PBEsol gives HfN (space group P63mc) a bulk modulus of 201 GPa. Experimentally, HfN (Fm-3m) has a bulk modulus of 260 GPa.
PBEsol gives STi (space group No. 187) (-1% uniaxial strain along [0001]) a mean Fermi velocity of 2.233 10⁵ m/s, an energy relative to the unstrained cell of 1.381 meV/atom and a uniaxial stress, positive in tension of -3.029 GPa.
PBE gives 2H-CSi (space group No. 186) (remark: doubtful: it includes the strain energy of another functional's geometry) an energy relative to the P3m1 structure of 2.78 meV/atom.
LDA gives a two-dimensional (2D) nanosheet of HfS8Sn3 an electron affinity of 6.00 eV.
MACE-MPA-0+D3(BJ) (machine-learned potential) predicts that As2MgO8Si (space group No. 38) has a shear modulus (Hill average) of 38.36 GPa, a Young's modulus (Hill average) of 97.38 GPa, a Poisson's ratio (Hill average) of 0.269, a longitudinal speed of sound in a polycrystal of 5.533 km/s, a transverse speed of sound in a polycrystal of 3.109 km/s and an elastic Debye temperature of 456.1 K.
rVV10 gives GaIn3SSe3 (space group No. 156) (remark: doubtful: the gap is so narrow that the bands may be crossed or inverted) a computed smallest direct gap of 0.111 eV.
PBEsol gives GaSn11 (space group No. 8) (-1.6% biaxial strain in the (001) plane) a volume of 25.7 Å³/atom.
LDA predicts that TlSe-type InTe2Tl has a volume of 30.8 Å³/atom. In experiments on it, the volume is 32.38 Å³/atom (diffraction).
rev-vdW-DF2 predicts that C3GeSn4 (space group No. 156) (+1.5% uniaxial strain along [0001], other dimensions held) has a density of states within about 0.2 eV of the Fermi level of 0.264 states/eV per atom.
GW (G0W0 from LDA) predicts that LiAsI4 (space group C2/m) has a computed band gap of 2.49 eV.
PBE+U gives FeO5PPb (space group No. 12) a computed gap between filled and empty bands at the mesh's k-points, which can be wider than the band gap (0 if under 0.1 eV) of 1.95 eV.
HSE06@PBE gives KBrF4 (space group I4/mcm) a computed band gap of 5.02 eV.
LDA predicts that MgCdS2 (space group I-42d) has an elastic constant C33 of 84.95 GPa and an elastic constant C44 of 27.41 GPa.
rev-vdW-DF2 predicts that a two-dimensional (2D) nanosheet of SSeSn has a lowest optical phonon at the zone centre (negative if imaginary) of 127.1 cm⁻¹.
PET-OMat-S (machine-learned potential) predicts that CN3TiW3 (space group No. 156) (remark: without LO-TO splitting) has a highest zone-center phonon of 701 cm-1.
PBE+D3 predicts that tetragonal AlH4Na (-1.5% biaxial strain in the (001) plane) has a volume of 10.9 Å³/atom. Experimentally, unstrained AlH4Na (I41/a) has a volume of 11.92 Å³/atom (diffraction).
PBE gives Al4B4N5P3 (space group No. 6) a density of states within about 0.4 eV of the Fermi level of 0.138 states/eV per atom.
SevenNet-l3i5 (machine-learned potential) gives PbTe2Zn (space group No. 166) (remark: without LO-TO splitting) a highest zone-center phonon of 111 cm-1.
LDA predicts that Cr3GeP (space group No. 113) (remark: doubtful) has a computed band gap of 0.00 eV.
PBE+U gives F5Tl2V (space group No. 63) a largest spin moment on one atom of 1.900 μB.
GLLB-SC gives PbZrO2Se (space group P4mm) (+2% biaxial strain in the (100) plane) a hole mass (harmonic mean over directions) of 0.755 m_e.
PET-OMAD-S (machine-learned potential) gives C3Si2Ta5 (space group No. 12) (at 3 GPa) a volume of 12.8 Å³/atom.
MACE-MPA-0 (machine-learned potential) predicts that SrAl2TiO6 (space group Imm2) (-3% biaxial strain in the (010) plane) has an energy relative to the unstrained cell of 19.69 meV/atom and a mean in-plane stress, positive in tension of -10.34 GPa.
r2SCAN gives Pb2HfZrO6 (space group Fm-3m) a density of 9.128 g/cm³, a mean distance to the nearest neighbour of 2.234 Å, a lattice constant a of 8.280 Å and a mean distance from the Zr site to its 6 nearest neighbours of 2.082 Å.
SevenNet-0 (machine-learned potential) gives CuAlW2O8 (space group P2) a bulk modulus of 159 GPa.
HSE06+D3(BJ)-ATM gives InN3Y2 (space group No. 164) a computed band gap of 2.33 eV.
PBEsol predicts that PbTiO2Te (space group I4mm) has a density of 7.986 g/cm³, a mean distance to the nearest neighbour of 2.307 Å, a lattice constant a of 3.641 Å, a lattice constant c of 13.01 Å and a mean distance from the Ti site to its 4 nearest neighbours of 1.978 Å.
PBE+D3(BJ) predicts that HfZr2Se6 (space group C2/m) has a shortest distance from Hf to its first shell of neighbours of 2.664 Å and a longest distance from Hf to its first shell of neighbours of 2.669 Å.
r2SCAN gives low cristobalite (O2Si) a volume of 14.3 Å³/atom. In experiments on it, the volume is 14.35 Å³/atom (diffraction).
HSE06@PBE predicts that AgO3P (space group No. 160) has a computed smallest direct gap of 3.440 eV.
PBEsol gives O6Si2Sn (space group No. 21) (+3% uniaxial strain along [010]) an energy relative to the unstrained cell of 2.199 meV/atom and a uniaxial stress, positive in tension of 1.571 GPa.
PBEsol gives Ge3Sn3N8 (space group P-6) a density of 5.732 g/cm³, a mean distance to the nearest neighbour of 1.897 Å, a lattice constant a of 8.412 Å, a lattice constant c of 3.243 Å and a mean distance from the Sn site to its 4 nearest neighbours of 2.028 Å.